Computed values

Calculations on the (110) surface plane of Fe<sub>3</sub>Co<sub>2</sub> [P4/mmm] (7.9 Å thick layer) with GGA-PBEsol yield a magnetic moment per atom of 2.28 μ_B/atom.

Calculations on CaPt3P [I4mm] with HSE yield a D(E) averaged from about 0.2 eV below to about 0.2 eV above E<sub>F</sub> of 0.504 states/eV per atom.

With GAM, we obtain for Hf4AgAu3Cu16 [P-43m] a D(E) averaged from about 0.4 eV below to about 0.4 eV above E<sub>F</sub> of 0.405 states/eV per atom.

With AM05, we obtain for Ti<sub>3</sub>PdPt<sub>2</sub>In<sub>3</sub> [P-6] (remark: doubtful: it includes the strain energy of another functional's geometry) a formation enthalpy of -0.53 eV/atom.

With r²SCAN, we obtain for TaRuFeAl [F-43m] a harmonic mean of the directional hole effective masses of 0.397 m_e.

With GGA-PBEsol, we obtain for the (11-20) surface of Co2MoSi3 [R3m] (5.7 Å film) a surface energy σ of 2.42 J/m2.

With revTPSS, we obtain for Ti<sub>2</sub>NbSi<sub>2</sub> [P4/mbm] a reflectance R at λ = 589 nm of 51.56 %, a refractive index at 589 nm of 3.565, a k (589 nm) of 2.932, a refractive index at 193 nm of 1.884 and a k (193 nm) of 2.493.

With PET-OMat-S (machine-learned potential), we obtain for V<sub>Cu</sub><sup>0</sup> in CaCu<sub>4</sub>Si<sub>3</sub> [P4/mmm] (pure-element reservoirs, 32-atom supercell) an E<sub>form</sub> of 1.23 eV.

Calculations on Fr<sub>6</sub>Ga<sub>8</sub>Sn [Cm] (middle dopant–dopant configuration) with HSE yield a calculated energy gap between occupied and unoccupied states of 0.000 eV.

With rMS-RPBEl, we obtain for W3Si4 [I4/mmm] a D(E) averaged from about 0.4 eV below to about 0.4 eV above E<sub>F</sub> of 0.199 states/eV per atom.

Calculations on the (100) surface plane of CoNi<sub>5</sub> [Cmmm] (10.4 Å thick layer) with GGA-PBEsol yield a magnetic moment per atom of 0.86 μ_B/atom.

With LDA, we obtain for the (100) surface plane of SrIn<sub>2</sub>I<sub>4</sub> [C2/m] (6.1 Å thick layer) an ionization energy of 5.92 eV.

Calculations on the (110) surface plane of Ir<sub>3</sub>Rh<sub>2</sub> [I4/mmm] (7.6 Å thick layer) with r²SCAN yield a nearest-neighbor distance averaged over all atoms of 2.616 angstrom, an extent of the slab's atomic coordinates along the surface normal of 5.636 angstrom and a minimum nearest-neighbour distance of 2.599 angstrom.

Measurements on W (bcc, Im-3m) find a work function of 5.22 eV ((110) face). Calculations on the (110) surface plane of W [Pm-3n] (4.4 Å thick layer) with GGA-PBEsol yield a work function φ of 4.68 eV.

Calculations on the (010) surface plane of CdSbO<sub>2</sub>Cl [P2<sub>1</sub>/m] (12.0 Å thick layer) with GGA-PBEsol yield a surface energy σ of 0.48 J/m2.

Calculations on Li<sub>Zn</sub> (next to 4 Ag, 2 Al and 6 Zn) in Ag<sub>2</sub>Zn<sub>5</sub>Al [I4/mmm] (substitution level 1/20) with OFR2 yield a D(E) averaged from about 0.4 eV below to about 0.4 eV above E<sub>F</sub> of 0.281 states/eV per atom.

With optB88-vdW, we obtain for Pt<sub>Ga</sub><sup>0</sup> in Rh<sub>6</sub>PtGa [C2/m] (pure-element reservoirs, 32-atom supercell) (remark: doubtful: it includes the strain energy of another functional's geometry) an E<sub>form</sub> of 0.96 eV.

Calculations on a sheet of Bi2O2BrI with LDA (remark: doubtful) yield an ionization energy of 6.65 eV.

With GGA-PBEsol, we obtain for a (001) film of Nb2Co7 (about 12 Å thick, with Ru for the outermost Co) a nearest-neighbor distance averaged over all atoms of 2.410 angstrom, a vertical distance between the top and bottom atoms of 10.11 angstrom and a substituent–host nearest-neighbor distance in the film of 2.485 angstrom.

Calculations on the (10-10) surface of TaCrN [P31m] (17.5 Å film) with HISS (remark: doubtful: this k-mesh is coarse for a metal) yield a work function φ of 4.12 eV.

Calculations on Ag<sub>Mg</sub> in MgHgSi<sub>2</sub>P<sub>4</sub> [I-4] (substitution level 1/8) with HSE (remark: doubtful: it includes the strain energy of another functional's geometry) yield a substitution energy E<sub>sub</sub> of 2.32 eV.

With TASK, we obtain for Co<sub>Rh</sub><sup>0</sup> in RhCo<sub>3</sub>N [Pm-3m] (40-site supercell) a D(E) averaged from about 0.4 eV below to about 0.4 eV above E<sub>F</sub> of 0.828 states/eV per atom, an electron spin polarization in an energy window around E<sub>F</sub> of -87.66 %, a net spin magnetisation per cell of 54.56 Bohr magnetons and a maximum atom-resolved spin moment of 2.021 Bohr magnetons.

With r²SCAN, we obtain for Te<sub>i</sub><sup>0</sup> in BaMo<sub>6</sub>Te<sub>8</sub> [R-3] (30-site supercell) (remark: doubtful: the average over energy may be far from the value at the Fermi level itself, and can even change the other way) a D(E) averaged from about 0.4 eV below to about 0.4 eV above E<sub>F</sub> of 0.305 states/eV per atom.

With r2SCAN+D4, we obtain for V<sub>P</sub><sup>0</sup> in GaB<sub>4</sub>P<sub>4</sub>Sb [I-4] (pure-element reservoirs, 30-atom supercell) (remark: doubtful: it includes the strain energy of another functional's geometry) an E<sub>form</sub> of 4.75 eV.